DFT results

According to HSE06, SiOS (space group R-3, rhombohedral) has a calculated band gap of 5.7 eV.
According to r²SCAN+rVV10, MgTl2Te2 (space group P-3m1, trigonal) has a calculated band gap of 0.0 eV.
According to HSE06+D3, MoCuI4 (space group Pmc21, orthorhombic) has a calculated band gap of 2.1 eV.
At the r²SCAN level, NbNa3O4 (space group P21, monoclinic) shows a calculated band gap of 4.5 eV.
According to HSE06, TaHgO3 (space group P-31m, trigonal) has a calculated band gap of 3.3 eV.
According to HSE06+D3, NbNa4S2F3 (space group P3m1, trigonal) has a calculated band gap of 1.8 eV.
According to HSE06, tetragonal HfO2 has a calculated band gap of 6.3 eV. In experiments on HfO2 (P21/c), the band gap is 5.9 eV.
At the HSE06 level, MgGa2Se4 (space group I-4) shows a calculated band gap of 2.8 eV. When MgGa2Se4 (I-4) is measured, the band gap is 2.96 eV (defect chalcopyrite-like, tetragonal, powder, 300 K, UV-Vis-NIR diffuse reflectance).
According to r²SCAN+rVV10, BaNa2Se2 (space group P-3m1, trigonal) has a calculated band gap of 3.1 eV.
At the DD-RSH-CAM level, BeNaP (space group P4/nmm, tetragonal) shows a calculated band gap of 2.5 eV.
According to r²SCAN, Ni4MnCa (space group F-43m, cubic) has a calculated band gap of 0.0 eV.
At the r²SCAN level, ThCa2Si6 (space group P-3m1, trigonal) shows a calculated band gap of 0.0 eV.
According to HSE06, SnGeS2 (space group Pmc21, orthorhombic) has a calculated band gap of 1.3 eV.
According to r²SCAN, CrTi4Si3 (space group I4/mcm, tetragonal) has a calculated band gap of 0.0 eV.
According to HSE06, LiSbS2 (space group C2/c, monoclinic) has a calculated band gap of 0.6 eV.
At the HSE06 level, Th2AcPS4 (space group Pna21, orthorhombic) shows a calculated band gap of 1.3 eV.
According to r²SCAN, Mo6Cs2O19 (space group Fm-3m, cubic) has a calculated band gap of 3.0 eV.
At the r²SCAN level, IrLiF6 (space group R-3, rhombohedral) shows a calculated band gap of 0.4 eV.
At the HSE06 level, AgYTe2 (space group R-3m) shows a calculated band gap of 1.6 eV.
At the HSE06 level, Mn7Ni4CdF24 (space group P312, trigonal) shows a calculated band gap of 4.2 eV.
According to HSE06, Na2CdCl4 (space group Pbam) has a calculated band gap of 5.1 eV.
According to r²SCAN, Ti2Ce3N6 (space group I4/mmm, tetragonal) has a calculated band gap of 0.3 eV.
According to r²SCAN+U, BaCoFe3O7 (space group P1) has a calculated band gap of 1.4 eV.
At the HSE06 level, BiIn2Po2 (space group P-3m1, trigonal) shows a calculated band gap of 0.0 eV.
According to r²SCAN+U+rVV10, Rb3Ni2MnCl9 (space group P4/mmm) has a calculated band gap of 2.4 eV.
At the r²SCAN level, Rh3B (space group Pnma) shows a calculated band gap of 0.0 eV.
According to r²SCAN+rVV10, Fe5Nb2O12 (space group R3) has a calculated band gap of 0.7 eV.
According to HSE06+D3, PdAs2O6 (space group P-31m, trigonal) has a calculated band gap of 3.0 eV.
At the r²SCAN level, Fe7LaBa (space group R-3m, rhombohedral) shows a calculated band gap of 0.0 eV.
According to HSE06, cubic AlLiK2F6 (space group Fm-3m, cubic) has a calculated band gap of 10.4 eV.
At the r²SCAN level, NiIrGe (space group Pnma) (no spin) shows a calculated band gap of 0.0 eV.
At the r²SCAN level, BiCeNa3O5 (space group C2/m, monoclinic) shows a calculated band gap of 2.0 eV.